PET-OMAD-S (machine-learned potential) gives Zn₃SiO₅ (P4/nmm) (+1% equibiaxial strain in (001), other strain components zero) a strain energy per atom of 2.197 meV/atom and an average of the two in-plane principal stresses (tension taken as positive) of 3.275 GPa.

PBE gives CeFeRuP₂ (I-4m2) a D_calc of 7.763 g/cm3, an avg. NN distance rNN of 2.459 Å, a cell length a of 3.966 Å and a ⟨d⟩ from the Ru site to its 4 NNs of 2.305 Å.

PBEsol predicts that Ba₃Mn₂O₈ (barium manganate(V)) (R-3m) (+0.5% uniaxial deformation along [0001]) has a cell length a of 5.649 Å, a unit cell dimension c of 21.35 Å, a D_calc of 5.486 g/cm3, an avg. NN distance rNN of 1.908 Å, a shortest Mn nearest-neighbour distance of 1.676 Å and a maximum first-shell Mn–neighbour separation r_max of 1.698 Å. When unstrained Ba3Mn2O8 (R-3m) is measured, the density is 5.25 g/cm³. When unstrained Ba3Mn2O8 (rhombohedral (hexagonal setting), R-3m) is measured, a = 5.711, c = 21.444 Å (powder, 300 K, hexagonal setting, diffraction).

PBE predicts that TiSnS₄ (Imma) (-4.5% equibiaxial strain in (001), other strain components zero) has an avg. NN distance rNN of 2.453 Å, a shortest Sn nearest-neighbour distance of 2.523 Å and a maximum first-shell Sn–neighbour separation r_max of 2.623 Å.

rev-vdW-DF2 gives PtWS4 (P2/m) a ⟨d⟩ from the W site to its 6 NNs of 2.422 Å.

SevenNet-0+D3(BJ) (machine-learned potential) predicts that Bi₃SbS₆ (R3m) has an isotropic shear modulus μ (Hill approximation) of 14.55 GPa, a VRH Young's modulus of 38.59 GPa, a second-order elastic constant C11 of 68.99 GPa, a second-order elastic constant C12 of 31.78 GPa, a second-order elastic constant C13 of 24.98 GPa and a second-order elastic constant C33 of 43.55 GPa.

PBE gives Ag₂InGaS₄ (I-4) (-1.6% uniaxial deformation along [001]) a strain energy per atom of 0.580 meV/atom and a longitudinal stress in uniaxial tension (+) or compression (−) of -0.456 GPa.

CHGNet 0.3.0 (machine-learned potential) predicts that In3GaN4 (R3m) has an incompressibility of 107 GPa.